{"formula": "BeO", "sg": "F-43m", "case": "-1% biaxial strain in the (110) plane", "xc": "MS2", "computed smallest direct gap [eV]": 8.291, "expt.": "unstrained BeO (wurtzite, P63mc): band gap = 10.6 eV"}
{"formula": "AlN", "sg": "F-43m", "case": "-1% uniaxial strain along [110]", "xc": "AM05", "computed smallest direct gap [eV]": 4.157, "expt.": "AlN (F-43m): smallest direct gap = 5.93 eV (film, spectroscopic ellipsometry)"}
{"formula": "MgZn3S3Se", "sg": "Amm2", "xc": "r²SCAN", "computed smallest direct gap [eV]": 2.498}
{"formula": "cubic LaPdP", "sg": "F-43m", "xc": "PBEsol", "computed smallest direct gap [eV]": 1.165}
{"formula": "rhombohedral zinc oxide (ZnO)", "sg": "R3m", "xc": "HISS+SOC", "computed smallest direct gap [eV]": 3.412, "expt.": "ZnO (P63mc): band gap = 3.2 eV (300 K)"}
{"formula": "trigonal GeAs₄STe₆", "sg": "P-3m1", "xc": "r2SCAN+SOC", "computed smallest direct gap [eV]": 0.212}
{"formula": "rhombohedral rubidium niobate (RbNbO₃)", "sg": "R3m", "case": "fixed KNbO₃ cell", "xc": "r2SCAN0", "computed smallest direct gap [eV]": 5.538}
{"formula": "ilmenite-type zinc metastannate", "sg": "R-3", "case": "under biaxial strain of +3% in the (0001) plane, other dimensions fixed", "xc": "DD-r2SCANH", "computed smallest direct gap [eV]": 3.941, "expt.": "unstrained ZnSnO3 (R-3): optical gap = 3.7 eV (at an unstated temperature, by optical absorption)"}
{"formula": "CaAg2S2", "sg": "P-3m1", "case": "on the lattice of SrAg2S2", "xc": "HSE06", "computed smallest direct gap [eV]": 1.843}
{"formula": "3R-molybdenum ditelluride", "xc": "rVV10", "computed smallest direct gap [eV]": 0.999, "expt.": "MoTe2 (P63/mmc): smallest direct gap = 1.06 eV (spectroscopic ellipsometry)"}
{"formula": "monoclinic BiAlTe₃", "sg": "P2₁/m", "xc": "HSE06", "computed smallest direct gap [eV]": 0.604, "hole mass (harmonic mean over directions) [m_e]": 0.603}
{"formula": "triclinic K₂SnSe₃", "sg": "P-1", "xc": "RS-DDH", "computed smallest direct gap [eV]": 3.265}
{"formula": "rhombohedral silver aluminum selenide (AgAlSe₂)", "sg": "R-3m", "xc": "PBEsol", "computed smallest direct gap [eV]": 1.326, "expt.": "AgAlSe2 (chalcopyrite, I-42d): band gap = 2.55 eV"}
{"formula": "tetragonal ordered Sc₀.₆₂₅Al₀.₃₇₅N", "sg": "P4mm", "xc": "DD-RSH-CAM", "computed smallest direct gap [eV]": 1.603}
{"formula": "tetragonal Ba₂ScO₃Cl", "sg": "P4/nmm", "xc": "evGW0@r2SCAN", "computed smallest direct gap [eV]": 5.309}
{"formula": "rhombohedral ordered GaSe₀.₅S₀.₅", "sg": "R3m", "case": "-1% uniaxial deformation along [1-100]", "xc": "DD-RSH-CAM+SOC", "computed smallest direct gap [eV]": 2.507}